Mo₂SSe₃ (No. 187); MS2; me*: 0.67 m0
Cd3ZnSeTe3 (R3m), at 0.5 GPa; r2SCAN; unit cell dimension a: 4.463 angstrom; c lattice constant: 43.94 angstrom; density ρ: 5.681 g/cm³; mean NN distance: 2.692 angstrom; minimum distance from Te to its nearest neighbors: 2.638 angstrom; d_max from Te to its first coordination shell: 2.832 angstrom
Al₂O₃ (No. 33), -2.4% biaxial strain in the (010) plane; r2SCAN; elastic strain energy: 14.16 meV/atom; avg. in-plane stress (+ = tension): -10.40 GPa
TaBiPb₂O₆ (No. 38); PBE; computed direct band gap: 1.835 eV
SnBaGe₃O₉ (No. 188), at 4 GPa; PBEsol; atomic volume: 14.8 Å3/atom [experimental value: SnBaGe3O9 (P-6c2) at ambient pressure: volume 15.04 Å³/atom (diffraction)]
Ge3Si5 (R3m); r2SCAN (remark: doubtful: it includes the strain energy of another functional's geometry); formation energy: 0.02 eV/atom
PtFe₆Ge (No. 123); PBE; net magnetization: 1.82 μB per atom
ZrHfGe₂O₈ (No. 3); LDA (remark: doubtful); directionally averaged hole effective mass (harmonic mean): 2.474 m0
Zn₄MgS₃Se₂ (No. 160); PBEsol; computed direct band gap: 1.624 eV
BiTeCl (No. 186); rVV10; minimum optical phonon frequency ω_min at the Γ point (imaginary modes negative): 20.80 cm^-1
InGa3SeS3 (P3m1); PET-OMAD-S+D3(BJ) (machine-learned potential); shear modulus (VRH average): 21.71 GPa; Hill Young's modulus EH: 55.08 GPa; elastic constant C11: 97.40 GPa; elastic constant C12: 32.27 GPa; elastic constant C13: 15.47 GPa; elastic constant C33: 55.21 GPa
GeSb₂Te₄ (No. 160); HSEsol; computed energy band gap: 0.40 eV
KLiH2O2 (P-4m2); r2SCAN; atomic volume: 11.5 Å3/atom
Li2SrSnS4 (I-42m), +1.2% uniaxial strain along [100]; PBEsol (remark: without LO-TO splitting); maximum zone-center phonon frequency (no LO-TO splitting): 373 cm^-1
Cs2KInI6 (Fm-3m), -1.2% biaxial strain in the (001) plane; r2SCAN; computed direct band gap: 1.722 eV
β-CuI (No. 186); r2SCAN; formation energy: -0.31 eV/atom [experimental value: CuI (F-43m): formation enthalpy -67.8 kJ/mol (298.15 K)]
AlBr₃ (No. 12); PBE+D3(BJ); computed energy band gap: 3.57 eV
Al₂WTi (No. 47); EAM (force field); atomic volume: 17.4 Å3/atom
NiPdCoMn (No. 25); r2SCAN; D(E) averaged from about 0.2 eV below to about 0.2 eV above EF: 0.533 states/eV per atom; average Fermi velocity: 4.298 10⁵ m/s; spin polarisation in the vicinity of the Fermi level: -50.57 %; maximum local spin moment: 3.774 μB
ZrHfO₄ (No. 166); HSE06@PBE; computed energy band gap: 5.45 eV
antifluorite Li₂Te, at 2 GPa; PET-OMat-S (machine-learned potential); atomic volume: 21.4 Å3/atom [experimental value: Li2Te (Fm-3m) at ambient pressure: volume 22.93 Å³/atom (diffraction)]
BiAu₂AsO₈ (No. 5), +1% uniaxial strain along [100]; PW91; directionally averaged hole effective mass (harmonic mean): 4.515 m0
fluorite-type CuAl₂; PBE (remark: without LO-TO splitting); maximum zone-center phonon frequency (no LO-TO splitting): 278 cm^-1
Pt₅Ba (No. 191), -1.5% biaxial strain in the (0001) plane; r2SCAN; unit cell dimension a: 5.499 angstrom; c lattice constant: 4.367 angstrom; density ρ: 16.16 g/cm³; mean NN distance: 2.779 angstrom; minimum distance from Pt to its nearest neighbors: 2.700 angstrom; d_max from Pt to its first coordination shell: 2.750 angstrom [experimental value: unstrained Pt5Ba (CaCu5 type, P6/mmm): a = 5.505, c = 4.342 Å (quenched high-temperature phase), density 16.21 g/cm³ (X-ray density, X-ray powder diffraction)]
Ir3CdN (Pm-3m); MS2 (remark: doubtful: it includes the strain energy of another functional's geometry); formation energy: 0.67 eV/atom
RuLaSr₂O₆ (No. 148); AM05; maximum local spin moment: 1.878 μB
GeSiO₄ (No. 65); MACE-MPA-0+D3(BJ) (machine-learned potential); atomic volume: 8.7 Å3/atom
Mn₄KO₅F (No. 115); PBE+U; maximum local spin moment: 4.210 μB
AgNiSi₄ (No. 123); WC; D(E) averaged from about 0.2 eV below to about 0.2 eV above EF: 0.367 states/eV per atom
alpha-cristobalite SiO₂, -0.5% uniaxial strain along [001]; PBE; mean strain normal to the load axis: -0.017 %
AlGa₅P₆ (No. 8), -2% biaxial strain in the (001) plane; PBE0@PBE; computed direct band gap: 3.245 eV
wurtzite ZnTe (No. 186); HSE06@PBE; computed direct band gap: 2.255 eV [experimental value: ZnTe (P63mc): band gap 2.3 eV (nanostructure, micro-photoluminescence of single nanowires at room temperature)]